Calculated properties

Ga2Al3Sb5 in Imm2, -2.25% biaxial strain in the (100) plane by DFT-r2SCAN => lattice constant a 4.425 angstrom, length of lattice vector b 21.30 angstrom, c-axis lattice parameter 6.020 angstrom, ρ_calc 4.852 g/cc, mean nearest-neighbour (NN) spacing 2.626 angstrom, minimum first-shell distance around Ga 2.616 angstrom
Sm6Co6As17 in I-43m by DFT-PBE => lattice constant a 10.50 angstrom
tin rhenium selenide (SnReSe₄) in #156, at 2 gigapascals by rev-vdW-DF2 => lattice constant a 3.660 angstrom, c-axis lattice parameter 11.59 angstrom, ρ_calc 7.664 g/cc, mean nearest-neighbour (NN) spacing 2.619 angstrom, minimum first-shell distance around Sn 2.683 angstrom, distance from Sn to its farthest first-shell neighbor 2.692 angstrom
copper tin sulfide (Cu₂SnS₃) in #9, -2.4% biaxial strain parallel to (001) by DFT-r2SCAN => lattice constant a 6.482 angstrom, length of lattice vector b 11.22 angstrom, c-axis lattice parameter 6.755 angstrom, ρ_calc 4.884 g/cc, mean nearest-neighbour (NN) spacing 2.292 angstrom, minimum first-shell distance around Cu 2.263 angstrom [measured: Cu2SnS3 (Cc): a = 6.66, b = 11.54, c = 6.66 Å (powder, XRD, on the paper's own axes); unstrained Cu2SnS3 (monoclinic, Cc): density 4.708 g/cm³ (single crystal, X-ray density)]